PbAs<sub>2</sub>S<sub>4</sub> [Pnma], external pressure of 8 GPa; HSE06@PBE; computed energy gap 0.87 eV
Ca<sub>3</sub>BN<sub>3</sub> [P4/mmm], +2.25% axial strain in the [100] direction; DFT-PBEsol; atomic volume 14.5 Å3/atom; vs experimental value: unstrained Ca3BN3 (P4/mmm): volume 14.78 Å³/atom (diffraction)
Mo<sub>3</sub>WS<sub>7</sub>Se [P3m1], biaxially strained by +2% in the (0001) plane; DFT-PBEsol (remark: doubtful: the gap is so narrow that the bands may be inverted); orientationally averaged effective hole mass (harmonic average) 0.781 m_0
ZrHfSe<sub>4</sub> [P-4m2]; HSE06@PBE; computed E<sub>g</sub> (direct) 1.173 eV
Cu3Au-type Cu<sub>3</sub>Pt; WC; density of states within about 0.2 eV of the Fermi energy 0.458 states/eV per atom
ZrHf<sub>3</sub>N<sub>4</sub> [Cmmm], external pressure of 6 GPa; PET-MAD-S 1.6 (machine-learned potential); atomic volume 11.5 Å3/atom
rhombohedral Sn<sub>2</sub>K<sub>2</sub>O<sub>3</sub>; DFT-PBEsol; electron effective mass 0.30 m_0
RuCu3 [P4/mmm]; DFT (LDA); density of states within about 0.2 eV of the Fermi energy 0.770 states/eV per atom; Fermi velocity averaged over the Fermi surface 4.386 10⁵ m/s
PdSe [P4<sub>2</sub>/m], biaxially strained by +1.5% in the (001) plane; PET-OMAD-S (machine-learned potential); strain energy E<sub>s</sub> 3.309 meV per atom; mean in-plane stress σ<sub>∥</sub> (positive = tensile) 1.798 GPa
MoK<sub>2</sub>Cl<sub>6</sub> [Fm-3m], biaxially strained by +2.25% in the (111) plane; DFT-PBE; computed energy gap 0.00 eV
GeBiSb<sub>3</sub>S<sub>7</sub> [P3m1]; PET-OMAD-S (machine-learned potential) (remark: doubtful: it includes the strain energy of another functional's geometry); formation enthalpy -0.28 eV per atom
TiSi<sub>2</sub> [Fm-3m]; DFT (r2SCAN); net magnetization 0.24 μ_B/atom
PtIr<sub>6</sub> [R-3m], -0.5% axial strain in the [0001] direction; PET-OMat-S (machine-learned potential); atomic volume 14.6 Å3/atom
MgSnO3 [R-3], R-3 order with 38% unlike pairs; MACE-MPA-0 (machine-learned potential); configurational energy relative to the ordered R-3 structure containing 25% unlike pairs 63.44 meV per atom
NiPtCoFe [Pmmm]; DFT (r2SCAN); density of states within about 0.2 eV of the Fermi energy 0.467 states/eV per atom; Fermi velocity averaged over the Fermi surface 4.588 10⁵ m/s; spin polarization around the Fermi energy -37.92 %; max. atomic spin moment m<sub>s</sub> 3.141 μ_B
Cr3Si-type PtMo<sub>3</sub>, -0.8% axial strain in the [111] direction; DFT-PBEsol; atomic volume 15.2 Å3/atom; vs experimental value: unstrained PtMo3 (Pm-3n): volume 15.50 Å³/atom (diffraction)
HfSi7C8 [P3m1]; MS2 (remark: doubtful: it includes the strain energy of another functional's geometry); formation enthalpy -0.18 eV per atom
GaInPAs [Pm], ε<sub>biax</sub> = +2.4% in the (100) plane, all other strains zero; DFT (LDA); computed E<sub>g</sub> (direct) 0.160 eV
bcc Al; DFT (LDA); atomic volume 16.4 Å3/atom; vs experimental value: Al (Fm-3m): volume 16.41 Å³/atom (diffraction)
TiAsCl [P3m1]; DFT (LDA); C<sub>13</sub> 11.70 GPa; C<sub>33</sub> 51.34 GPa; C<sub>44</sub> 14.60 GPa
CdMgS<sub>2</sub> [P3m1], -3% axial strain in the [11-20] direction; DFT-PBEsol; atomic volume 23.4 Å3/atom
Ge3Si5 [Amm2], +2% biaxial strain in the (100) plane, other dimensions held; HSE06@PBE; computed E<sub>g</sub> (direct) 1.048 eV
MoWSe<sub>4</sub>, atomically thin sheet; DFT-PBE; a 3.321 Å; unit-cell parameter b 5.753 Å; average nearest-neighbor distance 2.543 Å; vertical distance between the top and bottom atoms 3.347 Å
alpha-quartz SiO<sub>2</sub> [P3<sub>2</sub>21], biaxially strained by +1% in the (0001) plane; DFT-PBEsol; computed energy gap 5.69 eV; vs experimental value: unstrained SiO2 (quartz, P3121): band gap 9.0 eV (approximate)
zinc-blende AlAs [F-43m]; GW (G₀W₀@PBE); computed energy gap 2.03 eV; vs experimental value: band gap 2.16 eV
GaSe, atomically thin sheet; PW91; computed energy gap 1.97 eV
GeSi<sub>4</sub>C<sub>5</sub> [I-4], fixed SnSi<sub>4</sub>C<sub>5</sub> cell; HSE06@PBE; computed E<sub>g</sub> (direct) 3.001 eV
YGaN2 [P4/mmm]; DFT (r2SCAN); atomic volume 12.6 Å3/atom
cubic TiBaO<sub>3</sub> [Pm-3m], under +5.4% shear between [001] and [110]; rigid-ion Morse (force field); strain energy E<sub>s</sub> 15.25 meV per atom; shear stress τ 7.061 GPa
AuCu3-type Sn<sub>3</sub>La, +0.75% axial strain in the [001] direction; DFT (r2SCAN); Fermi velocity averaged over the Fermi surface 6.497 10⁵ m/s; strain energy E<sub>s</sub> 0.171 meV per atom; axial stress under uniaxial loading (tensile positive) 0.302 GPa
ZnSn<sub>3</sub>O<sub>4</sub> [P4mm]; vdW-DF-cx; orientationally averaged effective hole mass (harmonic average) 0.960 m_0
Ga8PAs6Sb [Pmm2], +2% biaxial strain in the (001) plane; GFN1-xTB (tight binding); strain energy E<sub>s</sub> 4.599 meV per atom; mean in-plane stress σ<sub>∥</sub> (positive = tensile) 1.488 GPa